DFT results

r2SCAN predicts that Cu2TiSe3 in Pmmn has an average volume per atom of 22.6 Å^3/atom.
r²SCAN+rVV10 gives As2S in Cmcm an average volume per atom of 25.4 Å^3/atom.
r2SCAN gives Mg4PtCu in I422 an average volume per atom of 18.1 Å^3/atom.
PBEsol predicts that Y3CS in C2 has an average volume per atom of 21.4 Å^3/atom.
r2SCAN gives Si3O6I in C2/m an average volume per atom of 19.7 Å^3/atom.
In experiments on VTc (Pm-3m), the volume is 13.84 Å³/atom (diffraction). PBEsol predicts that CsCl-type VTc has an average volume per atom of 13.3 Å^3/atom.
r2SCAN gives Be3Al5B4 in P-43m an average volume per atom of 10.8 Å^3/atom.
r2SCAN gives Cu3BeS4 in I-42m an average volume per atom of 16.5 Å^3/atom.
r²SCAN+rVV10 predicts that NaYZn2Te4 in P-3m1 has an average volume per atom of 29.9 Å^3/atom.
r2SCAN predicts that CdZnSi2As4 in I-42m has an average volume per atom of 22.7 Å^3/atom.
r²SCAN+rVV10 predicts that α-NF3 in Pnma has an average volume per atom of 12.9 Å^3/atom.
Experimentally, YS (Fm-3m) has a volume of 20.65 Å³/atom (diffraction). r2SCAN predicts that rocksalt YS has an average volume per atom of 21.1 Å^3/atom.
HSEsol predicts that CdAlSiAs3 in P21 has an average volume per atom of 23.0 Å^3/atom.
r²SCAN+rVV10 predicts that RbCu2I2Br in Imm2 has an average volume per atom of 31.2 Å^3/atom.
r2SCAN gives Hf2ONCl2 in R3m an average volume per atom of 17.6 Å^3/atom.
r2SCAN gives MgCoRhS4 in Imma an average volume per atom of 17.5 Å^3/atom.
r2SCAN predicts that Ca2HfSnO6 in R3 has an average volume per atom of 13.4 Å^3/atom.
r²SCAN+rVV10 predicts that KAgThS3 in Cmcm has an average volume per atom of 25.6 Å^3/atom.
r2SCAN gives Ni12Al6Sb in R-3 an average volume per atom of 11.7 Å^3/atom.
r2SCAN predicts that MnCo in Pm-3m has an average volume per atom of 11.5 Å^3/atom.
r²SCAN+rVV10 gives Ba2HfTaO6 in Fm-3m an average volume per atom of 14.0 Å^3/atom.
r²SCANh predicts that Ca2CdZnTi4O12 in Pmmn has an average volume per atom of 10.7 Å^3/atom.
r2SCAN predicts that ZrTi4Mo in P-3m1 has an average volume per atom of 17.9 Å^3/atom.
HSE06+D3 predicts that KLi2TaTe4 in I-42m has an average volume per atom of 30.9 Å^3/atom.